Cu₂Y (No. 74)
functional: r2SCAN+D4
lattice constant a: 4.252 Å
lattice constant b: 6.810 Å
lattice constant c: 7.224 Å
observed: a = 4.308, b = 6.891, c = 7.303 Å (diffraction, on the paper's own axes)

Sr2CdGe2OS6 (P-421m)
functional: vdW-DF3-opt2
calculated least direct gap: 2.31 eV
observed: band gap 3.62 eV (optical)

LuMnO3 (P63cm)
functional: r2SCAN+U
spin moment of Mn: 3.27 μB
observed: ordered moment 3.7 μB (hexagonal, for Mn, 4.2 K)

Cl₄Zr (No. 13)
functional: optB86b-vdW
energy of formation: -2.02 eV per atom
observed: formation enthalpy -980.52 kJ/mol (polycrystal, 298.15 K, chlorination calorimetry)

O₃Tl₂ (No. 206)
functional: r2SCAN meta-GGA
lattice constant a: 10.622 Å
observed: a = 10.534 Å (diffraction)

1:2 ordered perovskite Ba₃MgO₉Ta₂
functional: vdW-DF3-opt2
energy of formation: -3.27 eV per atom

As₂EuIn₂ (No. 194)
functional: RPBE
lattice constant a: 4.334 Å
lattice constant c: 18.259 Å
observed: a = 4.207, c = 17.889 Å (90 K, diffraction)

MgAl2O4 spinel (Fd-3m)
functional: B3LYP
bulk modulus: 194 GPa
observed: bulk modulus 196 GPa (spinel, from measured single-crystal elastic constants)